DFT results

DFT-HSE06 run on Zn4H2SeBr4 (Cmc21) finished: theoretical E_gap = 4.31 eV
r2SCAN, for one domain at 0 K run on Zn2SiO4 (I-42m) finished: magnitude of d33 along [001] = 0.0 pC/N
DFT (LDA) run on K2FeO4 (Pnma), compare: mixture finished: theoretical Kohn–Sham gap in the local-density approximation (LDA) = 0.81 eV
r2SCAN+U run on IrV(BO3)2 (R-3) finished: cell volume per atom = 9.1 A^3/atom
DFT-r2SCAN run on ReIr (P-6m2), (0001) facet finished: γ_surf = 2.98 J/m2
DFT-r2SCAN run on Ca3N2 (C2/m) finished: theoretical density = 2.88 g/cm³, energy above the convex hull of competing phases = 39 meV atom⁻¹, cohesive energy of the solid = 4.08 eV per atom [observed: Ca3N2 (Ia-3): density 2.63 g/cm³ (given as specific gravity)]
Boltzmann equation in PET-MAD, on a structure that the potential relaxed and DFT didn't run on CuMgF4 (C2/m), temperature: 300 finished: coherence (tunnelling) conductivity normalised to total κL at room temperature (BTE, MLIP force constants) = 4.69 %, MLIP-BTE ratio of four-phonon to total scattering for heat-conducting modes at room temperature = 9.2 %, κ-weighted median phonon MFP (MLIP, BTE, 300 K) = 11.4 nm, 300 K lattice thermal conductivity (LTC) along a from the Peierls–Boltzmann equation using a machine-learned potential = 6.90 W/(m K), BTE-calculated LTC along the b axis at room temperature using a machine-learning force field (MLFF) = 8.69 W/(m K), MLIP-based BTE lattice thermal conductivity along c at room temperature = 9.82 W/(m K)
r2SCAN+U run on Zn3MnO4 (P-43m), temperature: 300 (remark: without scattering by spins) finished: lattice thermal conductivity along the most conductive direction at room temperature (BTE, r2SCAN+U) = 33.72 W/(m K), directionally averaged isotopically pure lattice thermal conductivity κ_lat at room temperature from the Boltzmann transport equation with r²SCAN+U = 35.95 W/(m K), lattice thermal conductivity along the a axis at room temperature from the Boltzmann transport equation with r2SCAN+U = 33.72 W/(m K), b-axis κL at room temperature from the phonon BTE with r2SCAN+U = 33.72 W/(m K), phonon thermal conductivity in the c direction at room temperature from the BTE with r2SCAN+U force constants = 33.72 W/(m K)
DFT-r2SCAN run on HfGeO4 (Cmmm) finished: cell volume per atom = 10.9 A^3/atom [observed: HfGeO4 (I41/a): volume 10.34 Å³/atom (diffraction)]
r2SCAN+rVV10 run on ilmenite-type KSbO3, (0001) facet finished: γ_surf = 0.38 J/m2
r2SCAN, from the optical spectrum run on PtAlO2 (R-3m) finished: free-carrier plasma frequency ωp = 4.85 eV
DFT-r2SCAN run on La2SnS5 (Pbam) finished: cell volume per atom = 22.8 A^3/atom
DFT-r2SCAN run on BaSn2 (P-3m1) finished: net magnetic moment μ = 0.00 μ_B/atom
DFT-r2SCAN run on NbAl5 (R-3c) finished: cell volume per atom = 16.1 A^3/atom
DFT-HSE06 run on SmY2Ta3O12 (C2/c) (remark: 4f levels left out) finished: theoretical E_gap = 5.74 eV
DFT-r2SCAN run on GeTe (P213), no spin finished: theoretical density = 5.50 g/cm³, cohesive energy of the solid = 3.06 eV per atom [observed: GeTe (R3m): density 6.19 g/cm³ (298 K), cohesive energy 3.05 eV per atom (heats of formation)]
r2SCAN+rVV10 run on TlBaSn2O6 (Fm-3m) finished: intraband plasma frequency for a-axis polarisation = 2.47 eV, ωp,b = 2.47 eV, c-axis plasma frequency = 2.47 eV, maximum plasma frequency over all directions = 2.47 eV
DFT-r2SCAN run on TlSbS2 (P21/c) finished: cell volume per atom = 29.6 A^3/atom [observed: TlSbS2 (P-1): volume 26.66 Å³/atom (diffraction)]
DFT-r2SCAN run on LiMo3N4 (Pbcm) finished: site magnetic moment (max.) = 0.52 Bohr magnetons, μ_0M_s = 0.00 T, absolute spin polarisation at the Fermi level = 0.00 %, FM stabilisation energy against the most favourable competing order = -35 meV per magnetic atom
phonons at Γ and the response to a field (r2SCAN+rVV10) run on BiRh3S6 (P-31c), temperature: 900, bands: hse06, carriers: holes, doping: 19 finished: ε_static as supplied to AMSET = 29.2, effective polar optical phonon energy = 16 meV
r2SCAN+rVV10 run on Cs2KTlF6 (Fm-3m) finished: theoretical density = 5.12 g/cm³, energy above the convex hull of competing phases = -35 meV atom⁻¹, cohesive energy of the solid = 3.75 eV per atom
DFT-r2SCAN run on Hf11C8Cl6 (P3m1) finished: theoretical density = 9.43 g/cm³, energy above the convex hull of competing phases = 20 meV atom⁻¹, cohesive energy of the solid = 6.98 eV per atom, D(EF) = 0.33 per eV per atom
DFT-r2SCAN run on Ge2AsS2 (C2/m) finished: rms Fermi velocity = 5.01 10⁵ m/s, intraband plasma frequency for a-axis polarisation = 3.67 eV, ωp,b = 2.79 eV, c-axis plasma frequency = 1.54 eV, mean in-plane plasma energy ħω_p from r²SCAN = 3.26 eV
Boltzmann equation in r2SCAN+D4 run on Al4V2O11 (P321), temperature: 300 finished: average lattice thermal conductivity at room temperature from the Boltzmann transport equation with r2SCAN = 8.67 W/(m K), vdW-corrected r2SCAN phonon thermal conductivity κph in the direction of poorest heat conduction at room temperature = 2.03 W/(m K), anisotropy factor κ_lat(max)/κ_lat(min) at room temperature from the BTE with the r2SCAN meta-GGA = 5.90, mean relative phonon linewidth at room temperature (dispersion-corrected r2SCAN) = 1.3 %, proportion of κL due to wave-like phonon tunnelling at room temperature (Boltzmann equation, r2SCAN) = 4.48 %
DFT-r2SCAN run on DyGa2Sn14 (F-43m), (100) facet finished: γ_surf = 0.54 J/m2
r2SCAN+U run on CoFe3Rh8O16 (Cm) finished: cell volume per atom = 11.2 A^3/atom
DFT-r2SCAN run on TiPdPb (Fmm2), (131) facet (remark: may be polar) finished: γ_surf = 1.32 J/m2
PBEsol+U run on K5MnZrNbO5F6 (P-421m) finished: static dielectric constant κ = 38.1
r2SCAN+rVV10 run on ordered BaSn2Te2.5Se0.5 (P-3m1) finished: cell volume per atom = 34.4 A^3/atom
DFT-r2SCAN run on Cu2BeSiSe4 (I-4) finished: shear modulus = 39 GPa, elastic modulus = 99 GPa
r2SCAN+rVV10 run on K2BaBi2 (R-3m) finished: theoretical density = 5.35 g/cm³, energy above the convex hull of competing phases = 55 meV atom⁻¹, cohesive energy of the solid = 2.53 eV per atom, D(EF) = 0.05 per eV per atom
r2SCAN+rVV10 run on Pb2P3O10 (Cm) finished: cell volume per atom = 13.0 A^3/atom